{"compound": "MgB2F8", "space_group": "C2/m", "method": "r2SCAN+D3(BJ)", "remark": "doubtful", "lattice parameter c [Å]": 5.563, "average spacing between neighboring layers [Å]": 5.563}
{"compound": "RhPtNiAl3", "space_group": "P4mm", "system": "Cd at the Al position (Cd_Al) (next to 6 Al, 4 Pt and 4 Rh), 1 in 12", "method": "r2SCAN", "remark": "doubtful: two programs disagree under PBEsol", "lattice parameter c [Å]": 9.343}
{"compound": "tetragonal BaWO4", "system": "Mg at the W position (Mg_W), 25% Mg", "method": "r2SCAN", "lattice parameter c [Å]": 12.71, "average distance from the dopant site to its 4 nearest neighbors [Å]": 2.014, "atomic volume change ΔΩ/Ω0 [%]": -1.065}
{"compound": "NO3Br", "space_group": "P212121", "system": "S substituting for O (site 2 of 3), 8.33% S", "method": "HSE06+D3", "lattice parameter c [Å]": 11.99, "atomic volume change ΔΩ/Ω0 [%]": 9.329}
{"compound": "alpha-rhombohedral B", "system": "substitutional S (S_B) (7-fold site), 8.33% S", "method": "r2SCAN", "lattice parameter c [Å]": 12.26, "atomic volume change ΔΩ/Ω0 [%]": 22.58}
{"compound": "NbO2", "space_group": "Cmcm", "method": "r2SCAN", "remark": "doubtful: two programs disagree under PBEsol", "lattice parameter c [Å]": 5.768}
{"compound": "tetragonal scheelite BiVO4", "system": "Y at the vanadium position (Y_V), 12.5% Y", "method": "HSE06", "lattice parameter c [Å]": 11.84, "average distance from the dopant site to its 4 nearest neighbors [Å]": 2.195, "atomic volume change ΔΩ/Ω0 [%]": 4.338}
{"compound": "Chevrel phase CaMo6S8", "system": "Te at the S position (Te_S) (next to 1 Ca and 3 Mo), 1 in 16", "method": "r2SCAN", "lattice parameter c [Å]": 11.08, "average distance from the dopant site to its 4 nearest neighbors [Å]": 2.830, "atomic volume change ΔΩ/Ω0 [%]": 6.004}
{"compound": "InSnGaF6", "space_group": "P3", "method": "rVV10", "remark": "doubtful", "lattice parameter c [Å]": 5.025}
{"compound": "4H-SnS2", "space_group": "P63mc", "system": "Hf substituting for Sn, 25% Hf", "method": "r2SCAN+rVV10", "remark": "doubtful", "lattice parameter c [Å]": 11.94}
{"compound": "grattarolaite (Fe3PO7)", "space_group": "R3m", "system": "F at the O position (F_O) (3-fold site), 14.3% F", "method": "PBEsol", "remark": "not the ground state", "lattice parameter c [Å]": 7.147, "average distance from the dopant site to its 3 nearest neighbors [Å]": 2.087, "atomic volume change ΔΩ/Ω0 [%]": -4.393}
{"compound": "Pb3SnSeTe3", "space_group": "R3m", "method": "r2SCAN", "remark": "doubtful: the cell may not be fully relaxed", "lattice parameter c [Å]": 44.38}
{"compound": "YC3O6H3", "space_group": "R3m", "system": "Br substituting for O (2-fold site), 1 in 12", "method": "r2SCAN", "lattice parameter c [Å]": 4.092, "mean separation between the doped site and its nearest neighbour (NN) [Å]": 1.893, "atomic volume change ΔΩ/Ω0 [%]": 9.852}
{"compound": "Ga4AlAsSb4", "space_group": "Cm", "method": "r2SCAN", "lattice parameter c [Å]": 17.60, "calculated density [g/cc]": 5.186, "average nearest-neighbour interatomic distance [Å]": 2.596, "mean bond length at the Ga site for 4-fold coordination [Å]": 2.630}
{"compound": "Zr2InN", "space_group": "P63/mmc", "system": "Pb substituting for In, 1 in 8", "method": "r2SCAN", "remark": "doubtful: the k-mesh, or the interpolation on it, may be too coarse", "lattice parameter c [Å]": 14.92, "average distance from the dopant site to its 12 nearest neighbors [Å]": 3.208, "atomic volume change ΔΩ/Ω0 [%]": 0.138}
{"compound": "Ti3C2Si", "space_group": "P63/mmc", "system": "Li substituting for Ti (6-fold site), 16.7% Li", "method": "r2SCAN", "remark": "doubtful", "lattice parameter c [Å]": 17.78}
{"compound": "PbSi4Ge4C", "space_group": "P1", "method": "PBEsol", "lattice parameter c [Å]": 10.27, "calculated density [g/cc]": 5.122, "average nearest-neighbour interatomic distance [Å]": 2.243, "⟨dNN⟩ for Pb [Å]": 2.343}
{"compound": "L10 AuCu", "method": "r2SCAN", "lattice parameter c [Å]": 3.574, "experiment": "a = 2.8, c = 3.67 Å (X-ray diffraction)"}
{"compound": "SrPdSi3", "space_group": "I4mm", "system": "Ge at the Si position (Ge_Si) (5-fold site), 1 in 27", "method": "r2SCAN", "remark": "doubtful: the k-mesh, or the interpolation on it, may be too coarse", "lattice parameter c [Å]": 10.07}
{"compound": "FrAu3Se2", "space_group": "P-3m1", "system": "Mg at the Au position (Mg_Au), 1 in 18", "method": "r2SCAN", "remark": "doubtful: the k-mesh, or the interpolation on it, may be too coarse", "lattice parameter c [Å]": 5.482, "average distance from the dopant site to its 2 nearest neighbors [Å]": 2.531, "atomic volume change ΔΩ/Ω0 [%]": -0.357}
{"compound": "orthorhombic BaTiO3", "system": "Lu at the Ba position (Lu_Ba), 25% Lu", "method": "r2SCAN", "remark": "doubtful", "lattice parameter c [Å]": 5.681, "atomic volume change ΔΩ/Ω0 [%]": -3.497}
{"compound": "Bi2Te3-type In2Te3", "space_group": "R-3m", "system": "Sb substituting for In, 1 in 14", "method": "r2SCAN+D3(BJ)", "remark": "doubtful: the cells may differ in a second way, such as a distortion that only some of them made, so their differences needn't come from the stated change", "lattice parameter c [Å]": 30.65, "average distance from the dopant site to its 6 nearest neighbors [Å]": 3.128, "atomic volume change ΔΩ/Ω0 [%]": 4.719}
{"compound": "HfP2O6F2", "space_group": "P-3m1", "method": "HSE06+D3", "remark": "doubtful: two programs disagree under rev-vdW-DF2", "lattice parameter c [Å]": 6.043}
{"compound": "YbOBr", "space_group": "P4/nmm", "method": "r2SCAN+D3(BJ)", "remark": "doubtful", "lattice parameter c [Å]": 8.399, "experiment": "c = 8.309 Å (powder X-ray diffraction)"}
{"compound": "TiNb3", "space_group": "P4/mmm", "system": "Sc at the Nb position (Sc_Nb) (next to 4 Nb and 4 Ti), 16.7% Sc", "method": "r2SCAN", "lattice parameter c [Å]": 3.305, "average distance from the dopant site to its 8 nearest neighbors [Å]": 2.870, "atomic volume change ΔΩ/Ω0 [%]": 2.680}
{"compound": "Ca2HFBrCl", "space_group": "I212121", "method": "r2SCAN+D3(BJ)", "remark": "doubtful", "lattice parameter c [Å]": 15.01}
{"compound": "TiS2", "space_group": "I41/amd", "system": "Gd at the Ti position (Gd_Ti), 1 in 8", "method": "PBEsol", "lattice parameter c [Å]": 9.870, "average distance from the dopant site to its 6 nearest neighbors [Å]": 2.683, "atomic volume change ΔΩ/Ω0 [%]": 6.580}
{"compound": "Cu2ZnSnS4", "space_group": "I-42m", "system": "Se substituting for Cu, 1 in 10", "method": "r2SCAN", "lattice parameter c [Å]": 11.09, "average distance from the dopant site to its 4 nearest neighbors [Å]": 2.667, "atomic volume change ΔΩ/Ω0 [%]": 1.749}
{"compound": "MgSc3Ir2", "space_group": "P4/mmm", "system": "Ca substituting for Mg, 1 in 4", "method": "r2SCAN", "remark": "doubtful", "lattice parameter c [Å]": 12.15}
{"compound": "Ta2W2MoN5", "space_group": "P-6m2", "system": "Zr at the Ta position (Zr_Ta), 1 in 8", "method": "r2SCAN", "remark": "doubtful: the cells may differ in a second way, such as a distortion that only some of them made, so their differences needn't come from the stated change", "lattice parameter c [Å]": 14.49, "atomic volume change ΔΩ/Ω0 [%]": 1.055}
{"compound": "La2Pd4Sn3Ge", "space_group": "C222", "method": "r2SCAN", "lattice parameter c [Å]": 10.49}
{"compound": "Cs2AgF5", "space_group": "P4/mmm", "system": "Ba at the Cs position (Ba_Cs), 12.5% Ba", "method": "r2SCAN", "lattice parameter c [Å]": 4.261, "average distance from the dopant site to its 10 nearest neighbors [Å]": 2.861, "atomic volume change ΔΩ/Ω0 [%]": -2.071}